Comparing methods with experiment: lattice constant c

rhombohedral Hg. Calculations give 4.495 Å with PBEsol. In the lab it is 6.677 Å (α, hexagonal axes), 6.663 Å (α (rhombohedral), 5 K, hexagonal axes), 6.684 Å (diffraction) and 6.71 Å (solid, below melting point).

hcp Ho. Calculations give 5.717 Å with r2SCAN, 5.408 Å with LDA, 5.591 Å with PBE, 5.49 Å with PBEsol and 5.773 Å with HSE06. In the lab it is 5.627 Å (hcp, 298 K), 5.619 Å (hexagonal), 5.62 Å (293 K) and 5.617 Å (hcp, 293 K).

FeN (P63/mmc). Calculations give 4.995 Å with PBE. Measurements give 4.428 Å (diffraction) and 5.015 Å (NiAs type, idealized composition, at 0.1 MPa after high-pressure synthesis, synchrotron X-ray diffraction).

Ni2MnGa (I4/mmm). Calculations give 6.663 Å with PBEsol and 6.726 Å with PBE. Experiment gives 6.58 Å (non-modulated tetragonal martensite).

zircon-type SmCrO4. Calculations give 6.297 Å with PBEsol. In the lab it is 6.347 Å (diffraction) and 6.356 Å (diffraction).

KH3F4 (R-3c). Calculations give 12.9 Å with PBE. In the lab it is 11.818 Å (173 K).

V3B2 (P4/mbm). Calculations give 2.984 Å with PBEsol, 3.01 Å with r2SCAN and 3.017 Å with PBE. In the lab it is 3.032 Å, 3.04 Å (D5a) and 3.036 Å (diffraction).

Nd3Fe3Sb7 (P63/m). Calculations give 4.208 Å with PBE. In the lab it is 4.184 Å (293 K).

Li6CoO4 (P42/nmc). Calculations give 4.615 Å with HSE06 and 4.667 Å with PBE. Measurements give 4.654 Å.

CeIrSi3 (I4mm). Calculations give 9.809 Å with PBE and 9.732 Å with PBEsol. Measurements give 9.715 Å (BaNiSn3 type) and 9.701 Å (polycrystal, 295 K, powder X-ray diffraction).

CaC2-type BaC2. Calculations give 7.252 Å with PBE, 7.216 Å with PBE0, 7.17 Å with PBEsol, 7.243 Å with r2SCAN and 7.216 Å with HSE06. Experiment gives 7.06 Å (barium carbide type), 7.07 Å (CaC2 type), 7.109 Å (tetragonal, CaC2 type) and 7.04 Å (CaC2 type).

YbCuSb (P63mc). Calculations give 7.22 Å with PBEsol. Measurements give 7.995 Å (GaGeLi type).

Bi-I. Calculations give 11.49 Å with LDA, 12.22 Å with HSE06, 12.36 Å with r2SCAN, 12.59 Å with BEEF-vdW and 14.14 Å with B3LYP. In the lab it is 11.85 Å (R-3m) and 11.86 Å (hex).

hcp Tb (P63/mmc). Calculations give 5.833 Å with HSE06, 5.579 Å with PBEsol, 5.729 Å with r2SCAN, 5.506 Å with LDA and 5.677 Å with PBE. Measurements give 5.697 Å (α, hcp, 298 K).

Ba3CaTa2O9 (P-3m1). Calculations give 7.297 Å with HSE06, 7.298 Å with r2SCAN and 7.28 Å with PBEsol. Experiment gives 7.274 Å (powder, time-of-flight neutron diffraction).

NdOI (P4/nmm). Calculations give 9.107 Å with PBEsol, 9.023 Å with rev-vdW-DF2, 8.913 Å with PBE+D3(BJ) and 9.07 Å with rVV10. Experiment gives 9.172 Å, 9.183 Å (PbFCl type) and 9.197 Å (PbFCl type, X-ray powder diffraction).